Calculated properties

| Compound | Symmetry | System | Method | Result | measured |
|---|---|---|---|---|---|
| cubic Sr$_{4}$Ta$_{6}$O$_{19}$ | #197 | - | G₀W₀@r²SCAN | theoretical least direct gap by G0W0, before the exciton 4.63 eV | - |
| orthorhombic HfTi$_{2}$C | #65 | - | r2SCAN | net magnetic moment 0.00 μB/atom | - |
| tetragonal ScZnAl$_{2}$ (221) | #123 | - | r2SCAN | work function 3.93 eV | - |
| monoclinic LaNb$_{3}$O$_{9}$ | #12 | - | r²SCAN+rVV10 | density 5.10 g/cm³; energy above competing phases 38 meV/atom; cohesive energy 7.01 eV/atom | - |
| FeAsS | P21/c | - | r²SCAN+rVV10 | volume 14.1 Å³/atom | volume 14.62 Å³/atom (diffraction) |
| 6H hexagonal perovskite Ba$_{3}$SrTa$_{2}$O$_{9}$ | - | temperature: 300 | Boltzmann equation in the hybrid HSE06 | mean width of the phonons, as a share of their frequency, at 300 K by the Boltzmann equation in HSE06 8.59 % | - |
| cubic Cu$_{2}$CoO$_{4}$ | #227 | - | Boltzmann equation in r²SCAN+U | share of the lattice thermal conductivity that is tunnelling between modes at 300 K by the Boltzmann equation in r2SCAN+U 1.66 %; mean width of the phonons, as a share of their frequency, at 300 K by the Boltzmann equation in r2SCAN+U 0.65 % | - |
| trigonal CaY$_{2}$S$_{3}$ | #164 | - | r2SCAN | net magnetic moment 0.00 μB/atom | - |